Br6Li3Sc in C2, monoclinic, (001)-oriented surface
functional: r2SCAN+rVV10
χ (semilocal DFT): 3.13 eV
IE (semilocal DFT): 6.70 eV

AgHg2AlTe4 in I-42m
functional: r²SCAN
theoretical density: 6.59 g/cm^3
decomposition energy ΔEd (compound minus competing phases): 2 meV/atom
E_coh per atom: 2.37 eV/atom

RbPd4S2 in Cmmm, (010) surface
functional: r²SCAN
specific surface energy: 0.35 J m-2

Rh2TaGa in Fm-3m
functional: r²SCAN
E_form: -0.59 eV/atom

AgLi16S32Tl15Zn16 in P1, triclinic
functional: r2SCANh
theoretical density: 5.31 g/cm^3

AlB2-type NbB2 in P6/mmm
functional: r²SCAN
theoretical density: 6.86 g/cm^3
decomposition energy ΔEd (compound minus competing phases): 2 meV/atom
E_coh per atom: 7.00 eV/atom
DOS(EF): 0.33 per eV per atom
observed: density 6.98 g/cm³ (hexagonal), cohesive energy 7.05 eV per atom (hexagonal, atomization energy from thermochemical data at 298 K)

Li6CdCl8 in Fm-3m, (100) surface
functional: r2SCAN+rVV10
χ (semilocal DFT): 2.28 eV
IE (semilocal DFT): 7.16 eV

Mn5O8 in C2/m, monoclinic
functional: r2SCAN+U+rVV10
net magnetization: 0.00 Bohr magnetons per atom

Nb5W4 in P-3m1, trigonal, (01-13)-oriented surface
functional: the study of adsorption in HSE06 (starting from r2SCAN's structures)
DFT-HSE06 adsorption energy of atomic nitrogen: -2.99 eV
DFT-HSE06 adsorption energy of atomic oxygen: -2.37 eV
HSE06 adsorption energy of N relative to that of O: -0.626 eV

CdMgS4Zn2 in Pc, monoclinic
functional: r²SCAN
volume: 21.7 A^3/atom

CsCl-type TiZn
functional: r²SCAN
E_form: -0.23 eV/atom

L12 Ag3Mg
functional: r²SCAN
volume: 17.5 A^3/atom
observed: volume 17.34 Å³/atom (diffraction)

Mg2ZnTe3 in Cc, (010) surface
functional: r²SCAN
specific surface energy: 0.34 J m-2

GaPdY2 in P21/m, monoclinic, neutral point defect V_Ga
functional: r²SCAN
vacancy-induced Δμ_tot: 0.00 Bohr magnetons

Ge2Nb3 in P4/mbm, tetragonal
functional: r²SCAN
net magnetization: 0.00 Bohr magnetons per atom

GeIrMg in Pnma, orthorhombic
functional: r²SCAN
theoretical density: 9.81 g/cm^3
decomposition energy ΔEd (compound minus competing phases): -43 meV/atom
E_coh per atom: 4.76 eV/atom
DOS(EF): 0.36 per eV per atom

Cu3GeLa in Cmcm, orthorhombic
functional: r2SCAN+rVV10
E_form: -0.35 eV/atom

Ag6Au3Cd2 in P-1, triclinic, (-112)-oriented surface
functional: r²SCAN
E_vac − EF: 4.56 eV

Ag3BiTe4 in I-42m, tetragonal, (110)-oriented surface
functional: r2SCAN+rVV10
E_vac − EF: 4.82 eV

C2HfZr in P4/mmm, tetragonal
functional: GGA-PBEsol
volume: 12.5 A^3/atom

NbTe3 in P21/m, monoclinic, (201)-oriented surface
functional: r2SCAN+rVV10
E_vac − EF: 4.99 eV

CrTaO4 in Cmmm
functional: r2SCAN+U
theoretical density: 7.57 g/cm^3
decomposition energy ΔEd (compound minus competing phases): 24 meV/atom

Ba3NaO in P63/mmc, hexagonal
functional: r²SCAN
E_form: -1.05 eV/atom

SiS in Cmcm
functional: HSE06
calculated electronic band gap: 0.30 eV